DFT results

According to DFT-PBEsol, orthorhombic BRe3 (#63) has a density of states within about 0.2 eV of the Fermi energy of 0.545 states/eV per atom.

According to PET-OMat-S (machine-learned potential), tetragonal Br4CuNaRb (#119) has a formation energy of -1.1 eV/atom.

At the GW (G₀W₀@PBEsol) level, Sc2GaN3 (P-3m1) (on the lattice of Sc2AlN3) shows a computed minimum vertical band gap of 2.939 eV.

According to DFT-PBEsol, TiSi3O8 (C2/m) has a directionally averaged hole effective mass (harmonic mean) of 1.476 m_0.

According to MACE-MPA-0 (machine-learned potential), YSi2NbO8 (I-4) has an average volume per atom of 10 Å3/atom.

At the PET-OMAD-S (machine-learned potential) level, alpha-elemental tin shows an average volume per atom of 35 Å3/atom. Measurements on it find a volume of 34.19 Å³/atom (diffraction).

According to mBJ, Sn2Ge2SSe3 (Pm) (+3.6% shear strain between [010] and [001]) has an average electron effective mass of 0.24 m_0.

According to DFT (r2SCAN), monoclinic Cd4MgO5 (#8) (at p = 2.5 GPa) has a computed electronic band gap of 0.6 eV.

According to DFT-PBEsol, Zr2Te3 (R-3) (+1% uniaxial strain along [0001]) has an a of 6.802 Å, a cell parameter along the c axis of 20.33 Å, a ρ of 6.913 g/cm3, a mean nearest-neighbour (NN) spacing of 2.870 Å, a d_min(Te–first shell) of 2.855 Å and a longest Te–neighbour distance in the first coordination sphere of 2.921 Å.

At the vdW-DF-cx level, hexagonal CaPd5 (#191) shows a density of states within about 0.2 eV of the Fermi energy of 0.880 states/eV per atom.

At the DFT-PBEsol level, cubic AgCl6Cs2Y (#225) (in the Cs2NaYCl6 lattice) shows an average electron effective mass of 0.37 m_0.

At the PBE0 level, tetragonal GeO4Ti (#113) ((001) in-plane biaxial strain of -1.5%) shows a computed electronic band gap of 4.0 eV.

According to DFT (LDA), rhombohedral calcium subnitride (#166) has an ab-plane ρ × λ of 21.71 10⁻¹⁶ Ω m² and a ρ0λ along c of 218.4 10⁻¹⁶ Ω m².

At the DFT-PBEsol level, tetragonal Pd4Se (#114) (in the Pd4S lattice) shows a computed electronic band gap of 0.0 eV. In experiments on unstrained Pd4Se (P-421c), the band gap is 0 eV (a metal, no gap).

At the PW91 level, diamond cubic elemental silicon (#227) shows a total energy per atom referenced to the hexagonal diamond (lonsdaleite) phase of -11.74 meV per atom.

According to rigid-ion Morse (force field), rhombohedral GeMg2O6Sn (#146) ([1-100] axis strained uniaxially by +0.8%) has an average volume per atom of 11 Å3/atom.